Task: estimate the DFT (PBEsol) result for In1 Ir3 (I4/mmm).
Answer: c13 217.0 GPa, c33 416.4 GPa, c44 153.0 GPa, direction-averaged Drude plasma frequency 2.913 eV, intraband plasma energy for polarisation parallel to the basal plane 3.087 eV and Drude plasma energy ħω_p along the c axis 2.532 eV

Task: estimate the HSE06 hybrid DFT result for ordered Ti₂CoAl₂.₅Ga₀.₅ (I4/mmm).
Answer: calculated band gap Eg 0.0 eV

Task: estimate the PBEsol+DMFT result for Ni5 Sb1 Te2 (I4/mmm) (pressurized to 2 GPa).
Answer: max. long-lived d moment (PM state) 0.087 Bohr magnetons, maximum equal-time d-shell moment 0.981 Bohr magnetons and quasiparticle mass renormalization 1.364

Task: estimate the HSE06 hybrid DFT result for Cu2 Ga1 Ti1 (P4/mmm) (remark: doubtful: it relaxed to a cell whose proportions differ from the given one's by over 8%).
Answer: volume 14 Å³ per atom

Task: estimate the DFT-LDA result for sulphur (Cmcm) (pressurized to 8 GPa).
Answer: volume 17 Å³ per atom
As measured, S (Fddd) at ambient pressure has a volume of 25.76 Å³/atom (298 K, diffraction).

Task: estimate the HSE06 hybrid DFT result for Al1 Ga3 La1 (I4mm).
Answer: lowest ω_opt(Γ) (< 0 if imaginary) 68.12 cm-1

Task: estimate the TPSS result for Li1 Lu1 S2 (I4₁/amd) (remark: doubtful: it includes the strain energy of another functional's geometry).
Answer: heat of formation -2.0 eV atom⁻¹

Q: What does SevenNet-l3i5 (machine-learned potential) give for Al4 Co5 Mo2 Ni1 (I4/mmm)?
A: The arithmetic mean of the Voigt and Reuss shear moduli is 70.22 GPa, the Hill-averaged Young's modulus is 189.5 GPa, the maximum zone-centre phonon frequency ω_max of the modelled cell is 375.3 cm-1, the enthalpy of mixing ΔH_mix from the P4/mmm end members MoNi₃Al₂ and MoCo₃Al₂ is 5.052 meV atom⁻¹, the Poisson's ratio (Voigt–Reuss–Hill average) is 0.349 and the longitudinal sound velocity vl (polycrystalline) is 6.464 km s⁻¹.